| formula | space group | case | theory | result | lab value |
|---|---|---|---|---|---|
| WS2 | - | 2D sheet, biaxially strained in-plane by -2% | PBE | a-axis lattice constant 3.123 angstrom; thickness d from the bottommost to the topmost atom 3.189 angstrom | - |
| ordered W0.5Mo0.5Te2 | No. 187 | - | rVV10 | a-axis lattice constant 3.597 angstrom; unit-cell edge length c 14.24 angstrom | - |
| 2H-GeC | - | Al_Ge center, 1-in-24 replacement | PBE | a-axis lattice constant 3.248 angstrom; unit-cell edge length c 5.350 angstrom; mean distance between the dopant and its 4 nearest neighbours 2.015 angstrom; relative change in volume per atom 0.046 % | - |
| Hf2CN | No. 166 | - | r2SCAN | a-axis lattice constant 3.239 angstrom; unit-cell edge length c 31.68 angstrom; theoretical density 13.26 g/cm3; average nearest-neighbor distance ⟨dNN⟩ 2.261 angstrom; minimum distance between any two atoms 2.251 angstrom | - |
| YSc2AlN4 | No. 47 | O_N center (next to 2 Al and 4 Sc), 1-in-16 replacement | LDA | a-axis lattice constant 3.103 angstrom; b lattice parameter 4.567 angstrom; unit-cell edge length c 6.235 angstrom; mean distance between the dopant and its 6 nearest neighbours 2.263 angstrom; relative change in volume per atom -0.373 % | - |
| RuB2-type OsB2 | - | - | PBEsol | a-axis lattice constant 2.866 angstrom; b lattice parameter 4.679 angstrom; unit-cell edge length c 4.070 angstrom | a = 4.684, b = 2.871, c = 4.075 Å (on the paper's own axes) |
| ordered Hf0.5Ti0.5C | No. 12 | Nb_Ti center, with 12.5% niobium | PBEsol | a-axis lattice constant 10.48 angstrom; b lattice parameter 3.166 angstrom; unit-cell edge length c 5.471 angstrom; mean distance between the dopant and its 6 nearest neighbours 2.226 angstrom; relative change in volume per atom 0.509 % | - |
| GeSi3O8 | C2 | - | PBEsol | a-axis lattice constant 7.102 angstrom; b lattice parameter 7.097 angstrom; unit-cell edge length c 6.998 angstrom | - |